Simulation summary

DFT-r2SCAN run on half-Heusler CoTiSb (remark: without LO-TO splitting) finished: top zone-centre optical mode = 261 cm⁻¹; vs measured: highest zone-centre phonon 264 cm⁻¹ (half-Heusler, 300 K, Raman spectroscopy)
SOGGA run on AlPtZr [P-62m] (remark: without LO-TO splitting) finished: top zone-centre optical mode = 335 cm⁻¹
DFT-r2SCAN run on InGa2AlP4 [P-42m] (remark: without LO-TO splitting) finished: top zone-centre optical mode = 422 cm⁻¹
PET-MAD-S 1.6 (machine-learned potential) run on CuPtMg2 [Fm-3m] (remark: without LO-TO splitting) finished: top zone-centre optical mode = 302 cm⁻¹
PET-OMAD-S (machine-learned potential) run on Ag2Cu2MgSr [P-3m1] (remark: without LO-TO splitting) finished: top zone-centre optical mode = 213 cm⁻¹
EAM (force field) run on CuCo2Ta3 [P-3m1] (remark: without LO-TO splitting) finished: top zone-centre optical mode = 256 cm⁻¹
DFT-PBEsol run on AlSr2O3H [I4mm], pressurized to 3 GPa (remark: without LO-TO splitting) finished: top zone-centre optical mode = 967 cm⁻¹
DFT-r2SCAN run on Cd4K2Cs2AsP3 [Cm], pressurized to 2 GPa (remark: without LO-TO splitting) finished: top zone-centre optical mode = 312 cm⁻¹
MACE-MPA-0 (machine-learned potential) run on Hg6MgSe5Te2 [R3m] (remark: without LO-TO splitting) finished: top zone-centre optical mode = 278 cm⁻¹
DFT-PBEsol run on BiAgOTe [Cmme], pressurized to 1.5 GPa (remark: without LO-TO splitting) finished: top zone-centre optical mode = 379 cm⁻¹
DFT-PBEsol run on RuNb11 [Immm] (remark: without LO-TO splitting) finished: top zone-centre optical mode = 242 cm⁻¹
MACE-MPA-0 (machine-learned potential) run on ZnPd3 [Pm-3m] (remark: without LO-TO splitting) finished: top zone-centre optical mode = 199 cm⁻¹